| Formula | Space group | Case | Functional | V/N [Å³/atom] | experimental value |
|---|---|---|---|---|---|
| sulphur dioxide | Pmc2₁ | - | rVV10 | 14.0 | SO2 (Aea2): volume = 18.45 Å³/atom (143 K, diffraction) |
| Al4P2AsSb | R3m | at 4 GPa | r2SCAN+D3(BJ) | 21.8 | - |
| KO₂Cl | Cmcm | - | r2SCAN+D4 | 17.5 | volume = 18.07 Å³/atom (293 K, diffraction) |
| Cd₃Pt₄Al | I4/mmm | - | BEEF-vdW | 17.2 | - |
| AuAg4Sn | Pm | - | PET-OMat-S (machine-learned potential) | 19.0 | - |
| GaAl₅NAs₅ | P3m1 | - | SevenNet-l3i5 (machine-learned potential) | 21.3 | - |
| zirconium germanate | Cmmm | -0.75% uniaxial strain along [100] | DFT (PBEsol) | 11.1 | unstrained ZrGeO4 (I41/a): volume = 10.41 Å³/atom (diffraction) |
| HfMoB₂ | Amm2 | - | HSE03 | 11.3 | - |
| CsKPdGe2 | P-6m2 | - | PET-OMAD-S (machine-learned potential) | 40.7 | - |
| W₃SnSe₄Te₄ | Pmm2 | - | rVV10 | 26.2 | - |
| KNaSbH | P3m1 | - | DFT (PBEsol) | 28.0 | - |
| RuAu | Fddd | - | WC | 15.2 | - |
| cesium hexafluoroaurate | R3̄m | +0.5% biaxial strain in the (0001) plane | SCAN+rVV10 | 17.5 | - |
| Pb₄HgS₂Se₃ | R3m | - | PET-OMAD-S (machine-learned potential) | 34.1 | - |
| BaCaSr4In2O2 | I4/mmm | - | DFT (r2SCAN) | 28.0 | - |
| W₂Cu | P3̄m1 | - | DFT-LDA | 14.2 | - |